Calculated properties

At the DD-RSH-CAM level, SrHOI (space group P6₃mc) shows a calculated maximum bandgap in the neighbourhood of the Fermi energy of 5.896 eV and a calculated energy gap between occupied and unoccupied states of 5.896 eV. According to HSE06, Ga on the Si site (site 1 of 3) in GeSi₆ (space group I4₁/amd) (8.33% Ga doping) has a calculated maximum bandgap in the neighbourhood of the Fermi energy of 0.256 eV and a calculated energy gap between occupied and unoccupied states of 0.000 eV. At the r²SCAN level, SnSi₆C₇ (space group R3) shows a calculated maximum bandgap in the neighbourhood of the Fermi energy of 1.856 eV and a calculated energy gap between occupied and unoccupied states of 1.856 eV. According to HSE06, CsCaInBr₆ (space group P312) has a calculated maximum bandgap in the neighbourhood of the Fermi energy of 4.103 eV and a calculated energy gap between occupied and unoccupied states of 4.103 eV. As measured, Ni3V2O8 (Cmce) has a band gap of 2.35 eV (Kagome staircase, commensurate antiferromagnetic state, single crystal, 1.6 K, optical absorption) and an ordered moment of 2.28 μB (single crystal, for Ni, 0.1 K, single-crystal neutron diffraction). According to HSE06, kagome-staircase Ni₃V₂O₈ has a calculated maximum bandgap in the neighbourhood of the Fermi energy of 3.453 eV, a calculated energy gap between occupied and unoccupied states of 3.453 eV and a highest spin magnetic moment among all atomic sites of 1.702 μ_B. According to HSE06, a neutral vacant Li site (6-fold site) in Li₂CrCl₄ (space group C2/c) (28-atom supercell) (remark: not the ground state; doubtful) has a calculated maximum bandgap in the neighbourhood of the Fermi energy of 1.756 eV. Experiment gives SiC (R3m) a band gap of 3.0 eV (15R, indirect). According to DD-PBE0, 15R-SiC has a calculated maximum bandgap in the neighbourhood of the Fermi energy of 2.930 eV and a calculated energy gap between occupied and unoccupied states of 2.930 eV. At the HSE06 level, Br on the Cl site (site 2 of 2) in Fr₂TaOCl₅ (space group I4mm) (1 out of 20) shows a calculated maximum bandgap in the neighbourhood of the Fermi energy of 4.043 eV and a calculated energy gap between occupied and unoccupied states of 4.043 eV. According to HSE06, As on the Sb site (5-fold site) in a sheet of InSb₂S₄F (1 out of 8) has a calculated maximum bandgap in the neighbourhood of the Fermi energy of 2.576 eV and a calculated energy gap between occupied and unoccupied states of 2.576 eV. Measurements on undoped CaTiO3 (Pnma) find a band gap of 3.5 eV (approximate value). According to DSH, Mo on the Ti site in orthorhombic CaTiO₃ (12.5% Mo doping) has a calculated maximum bandgap in the neighbourhood of the Fermi energy of 2.334 eV, a calculated energy gap between occupied and unoccupied states of 1.904 eV and a net spin magnetisation per cell of 2 μ_B. At the HSE06 level, CdZnGeSe₄ (space group I-4) shows a calculated maximum bandgap in the neighbourhood of the Fermi energy of 1.854 eV and a calculated energy gap between occupied and unoccupied states of 1.854 eV. At the WC level, Sc₃InAl₂N₆ (space group Pmmm) shows a calculated maximum bandgap in the neighbourhood of the Fermi energy of 0.665 eV and a calculated energy gap between occupied and unoccupied states of 0.665 eV.